weberite-type Ag<sub>2</sub>Te<sub>2</sub>O<sub>7</sub>, niobium-for-tellurium substitution (site 2 of 2), sublattice concentration 1/8 / r2SCAN meta-GGA / a-axis lattice constant 7.306 Å / lattice constant b 10.22 Å / c lattice constant 7.545 Å / average distance from the dopant site to its 6 nearest neighbors 1.966 Å / relative change in volume per atom -0.410 %
Sr3Pd6Bi2Sb (space group P-3m1) / r2SCAN meta-GGA / a-axis lattice constant 5.986 Å / c lattice constant 9.287 Å
Co5Sn7 (space group I4mm) / r2SCAN meta-GGA / a-axis lattice constant 8.213 Å / c lattice constant 6.201 Å
SrZnC<sub>2</sub>O<sub>6</sub> (space group R-3), sulfur-for-oxygen substitution, 16.7% S doping / HSE06 hybrid DFT / a-axis lattice constant 5.078 Å / c lattice constant 17.70 Å / avg. dopant–NN distance 1.757 Å / relative change in volume per atom 12.10 %
ordered Zr<sub>0.5</sub>Ti<sub>0.5</sub>As (space group P6<sub>3</sub>mc), molybdenum-for-titanium substitution, sublattice concentration 1/8 / r2SCAN meta-GGA / a-axis lattice constant 3.750 Å / c lattice constant 12.37 Å / average distance from the dopant site to its 6 nearest neighbors 2.617 Å / relative change in volume per atom -0.208 %
CuRh<sub>2</sub>Se<sub>4</sub> (space group I4<sub>1</sub>/amd) / r2SCAN meta-GGA / a-axis lattice constant 7.285 Å / c lattice constant 10.32 Å
Sr3Sn2O7 (space group Cmcm), Te substituting for Sn, 1 in 4 / r2SCAN meta-GGA / a-axis lattice constant 20.69 Å / lattice constant b 5.883 Å / c lattice constant 5.780 Å / average distance from the dopant site to its 6 nearest neighbors 2.137 Å / relative change in volume per atom 3.220 %
TiAl2 (space group Cmmm), Ru substituting for Al (site 1 of 3), 12.5% Ru / r2SCAN meta-GGA / a-axis lattice constant 3.897 Å / lattice constant b 11.87 Å / c lattice constant 4.000 Å / average distance from the dopant site to its 12 nearest neighbors 2.766 Å / relative change in volume per atom -1.866 %
V<sub>2</sub>MoRu (space group P4/mmm), iridium-for-ruthenium substitution, sublattice concentration 1/8 / r2SCAN meta-GGA / a-axis lattice constant 4.278 Å / c lattice constant 3.013 Å / average distance from the dopant site to its 8 nearest neighbors 2.637 Å / relative change in volume per atom 0.106 %
Ca<sub>2</sub>PtAl<sub>3</sub> (space group R-3m), magnesium-for-calcium substitution, 12.5% Mg doping / r2SCAN meta-GGA / a-axis lattice constant 5.495 Å / c lattice constant 13.32 Å / average distance from the dopant site to its 16 nearest neighbors 3.223 Å / relative change in volume per atom -1.732 %
ordered AlAs<sub>0.75</sub>Sb<sub>0.25</sub> (space group Cm), indium-for-aluminum substitution (site 3 of 6), sublattice concentration 1/24 / r2SCAN meta-GGA / a-axis lattice constant 13.51 Å / lattice constant b 8.210 Å / c lattice constant 9.802 Å / average distance from the dopant site to its 4 nearest neighbors 2.659 Å / relative change in volume per atom 0.874 %
GeS<sub>2</sub> (space group Fdd2) / r2SCAN meta-GGA / a-axis lattice constant 11.20 Å / lattice constant b 22.71 Å / c lattice constant 7.919 Å; vs measured: a = 11.66, b = 22.34, c = 6.86 Å (diffraction, on the paper's own axes)